First-principles data

ordered V₃Ge₀.₅Sn₀.₅ [No. 200] by PET-OMat-S (machine-learned potential) → energy of formation -0.18 eV per atom
W₂Zr₃ [No. 139] by PET-OMat-S (machine-learned potential) (remark: without LO-TO splitting) → top optical phonon 200 cm⁻¹
Zr2VC3 [I4/mmm] by PET-OMat-S (machine-learned potential) → bulk modulus 219 GPa
Rb4H3I [Pm-3m] by PET-OMAD-S (machine-learned potential) (remark: doubtful: the cell and its end members may not have kept one structure) → energy of mixing from RbI and RbH in the Fm-3m structure 103.0 meV/atom
ordered Sc₀.₅Al₀.₅N [No. 59] by LDA → calculated band gap 0.75 eV
CsCl-type RuSi, uniaxial strain ∥ [111]: -3.6%, transverse dimensions constant by HSE06 → calculated band gap 0.00 eV [observed: unstrained RuSi (P213): band gap 0.26 eV (electrical transport)]
ordered AlP₀.₈Sb₀.₂ [No. 82] by PET-OMAD-S (machine-learned potential) → lowest optical phonon at the zone centre (negative if imaginary) 110.0 cm⁻¹, mean lattice thermal conductivity at 300 K 24.01 W/(m K), lattice thermal conductivity across the c axis at 300 K 24.58 W/(m K), lattice thermal conductivity along the c axis at 300 K 22.88 W/(m K), mean lattice thermal conductivity at 300 K with a single isotope of each element 24.23 W/(m K)
CsKNaSb [P-3m1], -3% uniaxial strain along [11-20] by r²SCAN → calculated smallest direct gap 0.812 eV